First-principles data

With vdW-DF-cx, we obtain for Mg<sub>3</sub>NSb (Pm-3m, No. 221) (-1.6% biaxial strain in the (001) plane) a theoretical E<sub>gap</sub> of 0.81 eV. Experimentally, Mg3NSb (Pm-3m) has a smallest direct gap of 1.3 eV (film, 295 K, optical absorption onset). Calculations on Sn2STe (R-3m) with HSE06 yield a theoretical E<sub>gap</sub> of 0.00 eV. Calculations on corundum vanadium sesquioxide (R-3c, No. 167) (-3% biaxial strain in the (10-10) plane, other dimensions held) with HSE06 (remark: doubtful) yield a theoretical E<sub>gap</sub> of 0.87 eV. When unstrained V2O3 (C2/c) is measured, the band gap is 0.6 eV (at an unstated temperature). Calculations on Zr<sub>4</sub>HfS<sub>3</sub>Se<sub>7</sub> (P3m1, No. 156) (+2% uniaxial strain along [11-20]) with HSE06+D3(BJ) yield a theoretical E<sub>gap</sub> of 1.03 eV. With HSE06, we obtain for ZnLiCsO<sub>2</sub> (P3m1, No. 156) a theoretical E<sub>gap</sub> of 3.33 eV. With LDA, we obtain for Cs3TaS2Se2 (Fmm2) ((001) biaxial strain, ε = +1%) a theoretical E<sub>gap</sub> of 2.37 eV. With HSE06, we obtain for AlGa<sub>3</sub>NSb<sub>3</sub> (Pmm2, No. 25) a theoretical E<sub>gap</sub> of 0.00 eV. With HSE06, we obtain for MnTi<sub>7</sub>Ge<sub>4</sub> (C2/m, No. 12) a theoretical E<sub>gap</sub> of 0.00 eV. With HSE06, we obtain for FeRh4Ge3 (P4/mmm) a theoretical E<sub>gap</sub> of 0.00 eV. Calculations on BeAg2GeS4 (I-4) with r²SCAN0+SOC yield a theoretical E<sub>gap</sub> of 3.62 eV. With revPBE0, we obtain for magnesium nitride (P6<sub>3</sub>/mmc, No. 194) (+3% biaxial strain in the (0001) plane) a theoretical E<sub>gap</sub> of 3.03 eV. As measured, unstrained Mg3N2 (Ia-3) has a band gap of 2.8 eV. With r2SCAN, we obtain for ZrHf<sub>2</sub>CN<sub>2</sub> (P3m1, No. 156) (+3% uniaxial strain along [11-20]) a theoretical E<sub>gap</sub> of 0.00 eV. With HSE06, we obtain for MgHg<sub>2</sub>PbTe<sub>2</sub>S<sub>2</sub> (C2, No. 5) a theoretical E<sub>gap</sub> of 1.84 eV. Calculations on barium thioaluminate (I422, No. 97) with HISS yield a theoretical E<sub>gap</sub> of 5.34 eV. In the lab, BaAl2S4 (cubic, Pa-3) shows a band gap of 4.1 eV. Calculations on NbMo5W2 (P-4m2) with vdW-DF3-opt1 yield a theoretical E<sub>gap</sub> of 0.00 eV. Calculations on GaCoRuTi (F-43m, No. 216) (at 4 GPa) with HISS (remark: doubtful) yield a theoretical E<sub>gap</sub> of 0.76 eV.